Within DFT (PBEsol), trigonal BeCdNCl (space group P3m1, No. 156) (at a pressure of 20 GPa) is found to have a theoretical bandgap of 0.5 eV.
Within DFT (PBE), rhombohedral ScInGaAlO6 (space group R3, No. 146) (biaxial ε∥ = +3%, (0001) plane) is found to have a theoretical bandgap of 2.8 eV.
monoclinic HfTiO4 (hafnium titanium oxide) (space group C2/m, No. 12) (biaxial ε∥ = -2.4%, (001) plane) was studied in DFT (PBEsol), where its theoretical bandgap equals 2.9 eV. In experiments on HfTiO4 (orthorhombic, Pbcn), the optical gap is 3.42 eV (nanostructure, nanocrystalline sputtered film, allowed indirect transition, optical transmission).
Within DFT (r2SCAN), monoclinic NiAg11Sn3Sb (nickel silver tin antimonide) (space group Pm, No. 6) (biaxial ε∥ = -3%, (100) plane) is found to have a theoretical bandgap of 0.0 eV.
Within HSE06@PBE, triclinic Al5GaWO12 (aluminum gallium tungsten oxide) (space group P1, No. 1) is found to have a theoretical bandgap of 4.8 eV.
monoclinic La2Ru3Fe3Si4 (lanthanum ruthenium iron silicide) (space group P2/m, No. 10) (-1.5% [010] uniaxial strain, lateral dimensions fixed) was studied in DFT (PBE), where its theoretical bandgap equals 0.0 eV.
Within DFT (PBEsol), trigonal MgZnO2 (magnesium zinc oxide) (space group P3m1, No. 156) (biaxial ε∥ = -2%, (0001) plane) is found to have a theoretical bandgap of 1.3 eV. As measured, Mg0.5Zn0.5O (alloy) has a band gap of 4.5 eV (film).
Mg4HfSnSi2N8 (space group P1) (on the lattice of Mg4SnGeSi2N8) was studied in DFT (PBEsol), where its theoretical bandgap equals 2.9 eV.
trigonal GeSc4Te7 (space group P-3m1, No. 164) (biaxial ε∥ = -0.8%, (0001) plane) was studied in HSEsol, where its theoretical bandgap equals 1.0 eV.
tetragonal RbNaMgF4 (rubidium sodium magnesium fluoride) (space group P4/mmm, No. 123) was studied in DFT (PBEsol), where its theoretical bandgap equals 5.0 eV.
Within SCAN, rhombohedral Li8VO6 (lithium vanadium oxide) (space group R-3, No. 148) is found to have a theoretical bandgap of 0.0 eV.
Within RPBE, an atomically thin sheet of ZrRe2O8 (zirconium rhenium oxide) is found to have a theoretical bandgap of 0.0 eV.
trigonal AuAlTe2 (gold aluminum telluride) (space group P3m1, No. 156) (biaxial ε∥ = -3.6%, (0001) plane) was studied in optB88-vdW, where its theoretical bandgap equals 0.0 eV.
cubic CaSnO3 was studied in DFT (r2SCAN), where its theoretical bandgap equals 2.6 eV. Measurements on CaSnO3 (Pnma) find a band gap of 4.6 eV (powder, diffuse reflectance).
Within DFT (PBEsol), 2H-SiC (space group P6_3mc, No. 186) (uniaxial strain ε = +0.5% along [0001]) is found to have a theoretical bandgap of 2.1 eV. In experiments on unstrained SiC (2H, P63mc), the band gap is 3.3 eV.
monoclinic BiGa2AlP4 (bismuth gallium aluminum phosphide) (space group Pm, No. 6) was studied in DFT (LDA), where its theoretical bandgap equals 0.0 eV.
hexagonal LuGaO3 (lutetium gallium oxide) (space group P6_3/mmc, No. 194) (same cell size and shape as LuAlO3) was studied in HSE06@PBE, where its theoretical bandgap equals 4.8 eV.
rhombohedral KLiTa2O6 (potassium lithium tantalum oxide) (space group R3, No. 146) (uniaxial strain ε = +2% along [0001]) was studied in mBJ, where its theoretical bandgap equals 4.1 eV.
Within HSE06@PBE, cubic K2PbF6 (potassium lead fluoride) (space group Fm-3m, No. 225) is found to have a theoretical bandgap of 5.5 eV.
Within PBE0@PBE, a sheet of NbOBrI (-0.75% biaxial strain in its plane) is found to have a theoretical bandgap of 2.3 eV.
Within DFT (PBE), tetragonal Sr2HfRuO6 (strontium hafnium ruthenium oxide) (space group P4/mmm, No. 123) (at a pressure of 2.5 GPa) is found to have a theoretical bandgap of 0.0 eV.
monoclinic GeSi3O8 (space group C2, No. 5) was studied in HSE06@PBE, where its theoretical bandgap equals 6.8 eV.
monoclinic GeSi8C3 (space group Cm, No. 8) (uniaxial strain ε = +2% along [001]) was studied in DFT (PBE), where its theoretical bandgap equals 0.0 eV.
monoclinic SnPtS4 (tin platinum sulfide) (space group P2/m, No. 10) (biaxial ε∥ = -1%, (100) plane) was studied in HSE06@PBE, where its theoretical bandgap equals 1.4 eV.